Simulation summary

CoGeMnNi (space group P4_2/mmc) by DFT (r2SCAN) -> max. atomic moment 3.53 Bohr magnetons, saturation magnetization 1.33 T, magnitude of the spin polarization at the Fermi level 35 %, energy of the lowest non-ferromagnetic order relative to the ferromagnetic state 107 meV per magnetic atom [measured: CoGeMnNi (alloy, Fm-3m): saturation moment per atom 1.025 μB (5 K, magnetisation isotherm to 50 kOe)]
Be2CdMg2Te5 (space group C2) by r2SCAN+rVV10 -> modulus of elasticity in shear 21 GPa, modulus of elasticity 54 GPa
Li3Se4TiTl (space group Pnma) by derived from HSE06, and from the study of doping limits (r2SCAN+rVV10, against HSE06's band edges) -> energy difference between the n-type and p-type doping limits 1.20 eV
lithium metavanadate (space group Pnma) by DFT (r2SCAN) -> enthalpy of formation -2.5 eV atom⁻¹
CsNiIr2Te6 (space group P-31m) by r2SCAN+rVV10 -> bulk elastic modulus 26 GPa
Ca2Ga2O5 (space group Ima2) by hybrid DFT (HSE06) -> total magnetic moment per atom 0.0 μB/atom
BaSi (space group P212121) by hybrid DFT (HSE06) -> theoretical electronic band gap 0.4 eV
HfV4O6 (space group Pnma) by r2SCAN+U -> enthalpy of formation -2.6 eV atom⁻¹
Ge4In2Ir4Sr (space group I-42m) by hybrid DFT (HSE06) -> theoretical electronic band gap 0.5 eV [measured: band gap 0.25 eV (optical)]
In2SbSe2 (space group P-3m1) by r2SCAN+rVV10 -> modulus of elasticity in shear 15 GPa, modulus of elasticity 37 GPa
Cd5O2(PO4)2 (space group P21/c) by r2SCAN+rVV10 -> enthalpy of formation -1.9 eV atom⁻¹
K2Nd18Te21 (space group P-3) by r2SCAN+rVV10 -> enthalpy of formation -1.7 eV atom⁻¹